First-principles data

1. Hf3NbN (Pm-3m): r2SCAN+rVV10 density of electronic states g(E) within roughly 0.2 eV on either side of the Fermi level 0.508 states/eV per atom
2. PdV2Se6 (C2/m): DFT-LDA density of electronic states g(E) within roughly 0.2 eV on either side of the Fermi level 0.694 states/eV per atom
3. L12 Fe3Ga (Pm-3m), +2% uniaxial strain along [110], other dimensions held: SCAN density of electronic states g(E) within roughly 0.2 eV on either side of the Fermi level 0.454 states/eV per atom, mean Fermi speed 3.467 10⁵ m/s, spin polarisation near the Fermi level -43.98 %, highest spin moment of any atom 2.539 μ_B [lab value: unstrained Fe3Ga (Fm-3m): ordered moment = 2.5 μB (for Fe)]
4. Sr2Zn4Ga3Sn (P-4m2): optB86b-vdW density of electronic states g(E) within roughly 0.2 eV on either side of the Fermi level 0.356 states/eV per atom
5. Ba4PdCuZn2 (P-6m2): rVV10 density of electronic states g(E) within roughly 0.2 eV on either side of the Fermi level 0.905 states/eV per atom, G_H 7.01 GPa, isotropic Young's modulus in the Voigt–Reuss–Hill (VRH) scheme 18.57 GPa, C11 34.89 GPa, C12 17.90 GPa, C13 9.97 GPa
6. TaTi3C2Si2 (Pmm2): MS0 density of electronic states g(E) within roughly 0.2 eV on either side of the Fermi level 0.485 states/eV per atom
7. PtAuSn6 (R-3): HSE06 hybrid DFT density of electronic states g(E) within roughly 0.2 eV on either side of the Fermi level 0.324 states/eV per atom
8. Ru4Cu3Al3 (Cm), (001)-plane biaxial strain: +0.8%: DFT (PBEsol) density of electronic states g(E) within roughly 0.2 eV on either side of the Fermi level 0.868 states/eV per atom, E(ε) − E(0) 1.042 meV per atom, average in-plane stress (tensile positive) 1.724 GPa
9. D1a MoNi4, under biaxial strain of +2% in the (110) plane, other dimensions fixed: DFT (PBEsol) density of electronic states g(E) within roughly 0.2 eV on either side of the Fermi level 1.090 states/eV per atom, E(ε) − E(0) 14.67 meV per atom, average in-plane stress (tensile positive) 10.24 GPa
10. WCu (Pmma): BLYP density of electronic states g(E) within roughly 0.2 eV on either side of the Fermi level 0.649 states/eV per atom, mean Fermi speed 4.533 10⁵ m/s
11. LaMgGa4 (P6/mmm): DFT (PBEsol) (remark: doubtful) density of electronic states g(E) within roughly 0.2 eV on either side of the Fermi level 0.401 states/eV per atom
12. SrMgAg5 (I-4m2): r2SCAN-L density of electronic states g(E) within roughly 0.2 eV on either side of the Fermi level 0.383 states/eV per atom
13. NiCo2CuSn4 (C2/m): r2SCAN meta-GGA density of electronic states g(E) within roughly 0.2 eV on either side of the Fermi level 0.579 states/eV per atom
14. NbW2S5Te (Cm): M11-L density of electronic states g(E) within roughly 0.2 eV on either side of the Fermi level 0.331 states/eV per atom
15. MgPt2Al (P4/mmm), +1% uniaxial strain along [001]: DFT (PBEsol) density of electronic states g(E) within roughly 0.2 eV on either side of the Fermi level 0.263 states/eV per atom, mean Fermi speed 8.037 10⁵ m/s, E(ε) − E(0) 0.524 meV per atom, axial stress under uniaxial loading (tensile positive) 1.323 GPa
16. CoCu (Pm-3m): r2SCAN meta-GGA density of electronic states g(E) within roughly 0.2 eV on either side of the Fermi level 0.835 states/eV per atom, mean Fermi speed 3.509 10⁵ m/s, spin polarisation near the Fermi level -64.51 %, highest spin moment of any atom 1.787 μ_B
17. Nb2W7 (P-3m1): LDA (VWN) (remark: doubtful) density of electronic states g(E) within roughly 0.2 eV on either side of the Fermi level 0.416 states/eV per atom
18. Zr2TaS5Te (Cm), under biaxial strain of +1% in the (001) plane, other dimensions fixed: rVV10 density of electronic states g(E) within roughly 0.2 eV on either side of the Fermi level 0.465 states/eV per atom, E(ε) − E(0) 1.992 meV per atom, average in-plane stress (tensile positive) 1.296 GPa
19. RhPd (I4_1/amd), uniaxial strain ∥ [001]: +3%, transverse dimensions constant: DFT (PBEsol) density of electronic states g(E) within roughly 0.2 eV on either side of the Fermi level 1.805 states/eV per atom, mean Fermi speed 2.956 10⁵ m/s, E(ε) − E(0) 13.09 meV per atom, axial stress under uniaxial loading (tensile positive) 9.710 GPa
20. MnFe3Co (I4mm), with the lattice vectors of MnFe3Pt: vdW-DF-C09 density of electronic states g(E) within roughly 0.2 eV on either side of the Fermi level 0.861 states/eV per atom, spin polarisation near the Fermi level 53.64 %, highest spin moment of any atom 2.692 μ_B
21. Ag3Ru4 (R-3m): r2SCAN meta-GGA density of electronic states g(E) within roughly 0.2 eV on either side of the Fermi level 0.950 states/eV per atom
22. Ni3Cu2 (R-3m): HISS density of electronic states g(E) within roughly 0.2 eV on either side of the Fermi level 0.225 states/eV per atom, spin polarisation near the Fermi level -8.15 %, highest spin moment of any atom 1.040 μ_B
23. Ag2SnSbTe4 (P2/m): DFT (PBEsol) density of electronic states g(E) within roughly 0.2 eV on either side of the Fermi level 0.269 states/eV per atom
24. 1T-NbSe2: GFN1-xTB (tight binding) density of electronic states g(E) within roughly 0.2 eV on either side of the Fermi level 1.206 states/eV per atom, mean Fermi speed 2.069 10⁵ m/s
25. La5As4Sb (I4/mmm), (001)-plane biaxial strain: +0.75%: DFT (PBEsol) density of electronic states g(E) within roughly 0.2 eV on either side of the Fermi level 0.100 states/eV per atom, E(ε) − E(0) 1.735 meV per atom, average in-plane stress (tensile positive) 1.270 GPa
26. MnFe2PtNi4 (P4/mmm): DFT (PBEsol) density of electronic states g(E) within roughly 0.2 eV on either side of the Fermi level 0.984 states/eV per atom, spin polarisation near the Fermi level -12.68 %, highest spin moment of any atom 2.893 μ_B, orbital moment m_orb of the most strongly magnetic element 0.006 μ_B, G_H 94.86 GPa, isotropic Young's modulus in the Voigt–Reuss–Hill (VRH) scheme 245.9 GPa
27. Mo5Ir (Amm2): r2SCAN meta-GGA density of electronic states g(E) within roughly 0.2 eV on either side of the Fermi level 1.055 states/eV per atom
28. Nb5Ag3 (C2/m): LAK density of electronic states g(E) within roughly 0.2 eV on either side of the Fermi level 0.775 states/eV per atom
29. La2DyAg (I4/mmm): r2SCAN meta-GGA density of electronic states g(E) within roughly 0.2 eV on either side of the Fermi level 2.030 states/eV per atom, spin polarisation near the Fermi level -44.66 %, highest spin moment of any atom 4.804 μ_B
30. Fe2Ni (Immm): AM05 density of electronic states g(E) within roughly 0.2 eV on either side of the Fermi level 0.830 states/eV per atom, mean Fermi speed 3.082 10⁵ m/s, spin polarisation near the Fermi level -54.39 %, highest spin moment of any atom 2.518 μ_B
31. RbIn2TiCl6 (R3), (0001)-plane biaxial strain: +0.75%: MS-B86bl density of electronic states g(E) within roughly 0.2 eV on either side of the Fermi level 0.496 states/eV per atom, spin polarisation near the Fermi level 100 %, highest spin moment of any atom 0.928 μ_B
32. Ni7CuN2 (P4/mmm): r2SCAN+SOC density of electronic states g(E) within roughly 0.2 eV on either side of the Fermi level 0.949 states/eV per atom, highest spin moment of any atom 1.057 μ_B, maximum on-site orbital magnetic moment (absolute value) 0.084 μ_B